{"compound": "Zr3Co4Ge4", "space_group": "Immm", "method": "PET-OMat-S (machine-learned potential)", "remark": "without LO-TO splitting", "highest-frequency Γ mode without LO–TO splitting [cm^-1]": 294}
{"compound": "LaPdCuLi", "space_group": "R3m", "method": "HISS+SOC", "mean atomic volume [Å³/atom]": 20.7}
{"compound": "Ni3Au2Ga2", "space_group": "R-3m", "method": "DFT-HSE06", "remark": "without LO-TO splitting", "highest-frequency Γ mode without LO–TO splitting [cm^-1]": 251}
{"compound": "GeBi2S2Te2", "space_group": "Imm2", "system": "at 6 GPa", "method": "vdW-DF-cx", "mean atomic volume [Å³/atom]": 26.7}
{"compound": "ZrTiO4", "space_group": "I41md", "system": "at 12 GPa", "method": "DFT-PBEsol", "electron effective mass [mₑ]": 1.04}
{"compound": "MoSi7C8", "space_group": "P3m1", "method": "PET-OMat-S (machine-learned potential)", "elastic stiffness c44 [GPa]": 94.24, "ν_H": 0.240, "polycrystalline longitudinal elastic wave velocity v_l [km/s]": 10.13, "isotropic aggregate V_S [km/s]": 5.927, "Debye temperature from elastic constants [K]": 886.3}
{"compound": "Pd6BiAs", "space_group": "R-3m", "system": "-0.75% uniaxial strain along [0001]", "method": "DFT-PBEsol", "average DOS within approximately ±0.2 eV of the Fermi level [states/eV per atom]": 0.598, "E(ε) − E(0) [meV per atom]": 0.465, "σ (uniaxial, tension positive) [GPa]": -1.395}
{"compound": "W2Mo5Co", "space_group": "Pmmm", "method": "PET-OMat-S (machine-learned potential)", "ΔE_f [eV atom⁻¹]": 0.09}
{"compound": "MgGe2ZnO4", "space_group": "Pmm2", "method": "r2SCAN+D3(BJ)", "harmonic mean of the directional hole effective masses [mₑ]": 0.450}
{"compound": "MnCo2Sn", "space_group": "Fm-3m", "system": "+2% uniaxial strain along [110]", "method": "DFT-PBEsol", "total magnetic moment per atom [μB/atom]": 1.26, "expt.": "unstrained MnCo2Sn (Fm-3m): saturation moment per atom = 1.27 μB (saturation magnetisation)"}
{"compound": "TaTiCo3Cu", "space_group": "R3m", "method": "DFT-PBEsol", "average DOS within approximately ±0.2 eV of the Fermi level [states/eV per atom]": 1.243}
{"compound": "C12H8Br2AuN4", "space_group": "P-1", "method": "r2SCAN+D3(BJ)", "remark": "doubtful: the cells may be in different spin or electronic states, so their differences needn't come from the stated change", "ΔE_f [eV atom⁻¹]": 0.02}
{"compound": "YMgAsO", "space_group": "P4/nmm", "method": "DFT-PBEsol", "lowest zone-center optical phonon frequency (negative if imaginary) [cm^-1]": 51.08}
{"compound": "CsSrCO3F", "space_group": "P-6m2", "system": "-3% isotropic strain within the (11-20) plane", "method": "DFT-HSE06", "lattice strain Δd/d_0 of the (11-20) planes [%]": 2.496}
{"compound": "GeBi2S4", "space_group": "I-4m2", "method": "PET-OMAD-S (machine-learned potential)", "mean atomic volume [Å³/atom]": 23.8}
{"compound": "Sc2In2Al3N7", "space_group": "Cm", "method": "PET-OMat-S (machine-learned potential)", "ΔE_f [eV atom⁻¹]": -0.88}
{"compound": "C18H10S4", "space_group": "P-1", "system": "at 4 GPa", "method": "PBEsol+D3(BJ)", "calculated bandgap [eV]": 0.62}
{"compound": "CaCo2Si2", "space_group": "I4/mmm", "method": "DFT-r2SCAN", "incompressibility [GPa]": 120}
{"compound": "Sn3Te4", "space_group": "P21/c", "method": "rVV10", "ΔE_f [eV atom⁻¹]": -0.15}
{"compound": "Lu2Cu2SrPbS6", "space_group": "Amm2", "system": "+1.5% axial strain in the [100] direction", "method": "DFT-HSE06", "remark": "doubtful", "electron effective mass [mₑ]": 0.60}
{"compound": "C4H12I4N2", "space_group": "P-1", "system": "at 6 GPa", "method": "DFT-HSE06", "mean atomic volume [Å³/atom]": 11.6, "expt.": "C4H12I4N2 (P-1) at ambient pressure: volume = 14.31 Å³/atom (85 K, diffraction)"}
{"compound": "NpAu2Sn2", "space_group": "I4/mmm", "method": "DFT-PBEsol", "remark": "not the ground state; doubtful", "average DOS within approximately ±0.2 eV of the Fermi level [states/eV per atom]": 2.107}
{"compound": "SrSnTi2O6", "space_group": "R3", "method": "DFT (LDA)", "harmonic mean of the directional hole effective masses [mₑ]": 1.028}
{"compound": "Rh2BiAsS2", "space_group": "P21", "method": "vdW-DF-C09", "remark": "doubtful: it includes the strain energy of another functional's geometry", "ΔE_f [eV atom⁻¹]": -0.57}